| Compound | Space group | System | Functional | Remark | Calculated electronic band gap [eV] | measured |
|---|---|---|---|---|---|---|
| Ag1 Al2 C2 Cl8 Cu1 O2 | P1 | uniaxial strain ∥ [010]: +0.75% | r²SCAN+D3(BJ) | - | 3.9 | - |
| Al2 C2 La3 Y3 | Fmmm | - | r2SCAN | - | 0.0 | - |
| AuBr | I41/amd | - | HSE06@PBE | - | 2.6 | - |
| Mg1 Ni1 Sc1 | Cmcm | - | HISS | - | 0.0 | - |
| ZrSn3Se8 | P2/m | on the lattice of VSn3Se8 | HSE06+D3(BJ) | doubtful: it relaxed to a cell whose proportions differ from the given one's by over 8% | 0.0 | - |
| Ca1 Cl1 Cs1 S1 | R3m | - | DD-PBE0 | - | 5.2 | - |
| Hf1 Ir2 Pt1 | Cmmm | - | SCAN+rVV10 | - | 0.0 | - |
| Al3B2Sb5 | R3m | - | PBE0+SOC | - | 0.7 | - |
| IrC | P63/mmc | - | HSE06 | - | 0.0 | - |
| Bi1 Na1 O6 Sc2 | R3 | under 8 GPa | HSE06 | - | 3.7 | - |
| Ce1 Cu1 Si1 | P63/mmc | - | LDA+U+SOC | - | 0.0 | - |
| potassium azide | R-3m | - | HSE06 | - | 5.4 | - |
| Ti2NbAl9 | P-3m1 | - | PBEsol | - | 0.0 | - |
| As1 Ga5 P4 | Imm2 | - | HSE06 | - | 2.2 | GaP0.8As0.2 (alloy, F-43m): band gap 2.06 eV (polycrystal, indirect, photovoltaic and luminescence) |
| Ca2 Li1 Pd2 | Immm | - | HSE06 | - | 0.0 | - |
| TiRh4Al3 | I4/mmm | - | HSE06 | - | 0.0 | - |
| Mg2 Nb1 Pd3 | P4/mmm | -1% biaxial strain parallel to (100) | HSE06 | - | 0.0 | - |
| B1 Be1 Si1 | F-43m | - | r2SCAN | - | 0.0 | - |
| H6 Pd1 Sr1 | R-3m | - | HSE06 | - | 2.8 | - |
| Ge1 Se1 Sn2 Te2 | C2 | - | HISS+SOC | - | 0.4 | - |
| zinc-blende SiGe | - | +1.2% biaxial strain parallel to (110) | HSE06 | - | 1.1 | Si0.5Ge0.5 (alloy, amorphous): optical gap 1.45 eV (film, hydrogenated a-Si,Ge:H, about 50 at.% Ge, glow discharge, Tauc plot) |
| As1 P3 Se2 Te2 Zr4 | P1 | - | HSE06 | - | 0.0 | - |
| Li1 Rh2 Zr1 | P4/mmm | [110], [001] shear strain component = +3.6% | HSE12 | - | 0.0 | - |
| 3R-niobium(IV) sulfide | R3m | [11-20], [0001] shear strain component = +1.5% | HSE12s | - | 0.0 | unstrained NbS2 (phase not stated): band gap 0 eV (a metal, no gap) |
| TiAs | P-6m2 | -3% biaxial strain in the (0001) plane, other dimensions held | HSE12s | - | 0.0 | unstrained TiAs (P63/mmc): band gap 0 eV (metallic, no gap) |
| Li2 Rb2 Se1 Te1 | Imma | - | M08-HX | - | 4.7 | - |
| La4Te3SeS3 | C2 | - | DD-r²SCANH | - | 2.8 | - |
| Ca1 H6 La1 Na1 | P3 | - | HSE06 | - | 4.1 | - |
| Hf1 O1 Y3 | Pm-3m | - | HSE06 | - | 0.0 | - |
| C2 Ti1 W2 | Immm | - | BEEF-vdW | - | 0.0 | - |
| Zn6TiO8 | Fm-3m | - | HSE06 | - | 3.3 | - |
| Föppl-structure dilithium peroxide | - | - | HSE06 | - | 4.3 | optical gap 3.0 eV (powder, 295 K, UV/Vis diffuse reflectance) |